Calculated properties

* beta-Co, nonmagnetic calculation: DFT-PBEsol mean atomic volume 9.8 Å^3/atom [experimental value: Co (Fm-3m): volume 11.13 Å³/atom (291 K, diffraction)]